[DFT (r2SCAN)] diiron nitride [P-1, No. 2]: formation energy = -0.02 eV/atom [experiment: Fe2N (orthorhombic, Pbcn): formation enthalpy = -3.8 kJ/mol (298 K)]
[DFT (r2SCAN)] Fe2Ga3 [P-3m1, No. 164] (remark: the magnetic order is undecided): largest atomic moment = 2.44 μB, magnetisation = 0.00 T, size of the spin polarisation at Fermi level = 0.00 %, lead of parallel spins over the best other order = -2 meV per magnetic atom
[DFT (r2SCAN)] K3YH6 [P21/c]: magnetic moment = 0.00 μB/atom
[r2SCAN+rVV10] CuKSe3Sn [C2/c, No. 15]: magnetic moment = 0.00 μB/atom
[hybrid DFT (HSE06)] AlAs10Ga7In2 [P1, No. 1]: calculated least direct gap = 1.33 eV
[DFT (r2SCAN)] RuC53 [F-43m], (111) surface (remark: may be polar): surface energy = 3.36 J/m2
[RPBE] Mg2Pd5Si [Pbam, No. 55], (201) surface: adsorption energy of H by RPBE = -0.47 eV
[DFT (r2SCAN)] AcBrTe [Pnma, No. 62]: calculated least direct gap = 3.07 eV
[r2SCAN+rVV10] aluminium oxyhydroxide [Cmc21, No. 36]: density = 3.14 g/cm³, energy above competing phases = 14 meV/atom, cohesive energy = 5.48 eV/atom [experiment: AlO(OH) (orthorhombic): density = 3.44 g/cm³]
[r2SCAN+U] IrO24VZr10 [P1, No. 1]: magnetic moment = 0.00 μB/atom
[HSE06 with spin-orbit coupling where it matters, at 300 K] Be4Mg3Te7 [P21, No. 4], carriers: holes: density-of-states mass of the holes in HSE06 = 0.56 mₑ
[hybrid DFT (HSE06)] N2SnZr [P2/m, No. 10]: volume = 19.0 Å³/atom
[DFT (r2SCAN)] monoclinic lanthanum phosphate: shear modulus = 54 GPa, Young's modulus = 139 GPa [experiment: shear modulus = 58 GPa (polycrystal), Young's modulus = 140 GPa (monazite)]
[DFT (r2SCAN)] platinum monogermanide [P63/mmc, No. 194], isolated As solute atom: heat of solution of As = 0.03 eV, heat of solution of As at saturation = 0.62 eV, change of volume by one atom of As = 1.5 Å³, excess of the heat at saturation over that from the element = 0.59 eV
[DFT (r2SCAN)] HfSiAs [I4/mmm]: formation energy = -0.69 eV/atom
[DFT (r2SCAN)] AgO6UV [P21/c, No. 14]: shear modulus = 21 GPa, Young's modulus = 55 GPa